Task: estimate the HSE06 result for LiBC<sub>2</sub>O<sub>6</sub> in C2.
Answer: calculated direct band gap 8.20 eV

Task: estimate the r²SCAN+U+rVV10 result for CuB2O4 in I-42d.
Answer: formation energy from the elements -2.17 eV per atom

Q: What does r²SCAN+rVV10 give for Mn2GeTaSe6 in R-3?
A: The atomic volume is 22.8 Å3/atom.

Task: estimate the r2SCAN result for CrB in Pnma.
Answer: formation energy from the elements -0.39 eV per atom
Measurements on CrB (Cmcm) find a formation enthalpy of -75.3 kJ/mol (298.15 K).

Q: What does r2SCAN give for Al<sub>4</sub>Ni<sub>3</sub>Co in Im-3m?
A: The shear modulus G is 97 GPa and the Young's modulus E is 246 GPa.

Q: What does r2SCAN give for BePd in P2<sub>1</sub>3?
A: The atomic volume is 11.5 Å3/atom.
Experimentally, BePd (Pm-3m) has a volume of 11.13 Å³/atom (diffraction).

Task: estimate the r2SCAN result for the Ga<sub>4</sub>Mg<sub>4</sub>AgK<sub>2</sub>NOF<sub>24</sub> (011) surface in Pm (remark: may be polar).
Answer: surface energy 0.60 J/m^2

Task: estimate the r2SCAN result for Co10Ni2Pd4N3 in I4/mmm.
Answer: formation energy from the elements 0.02 eV per atom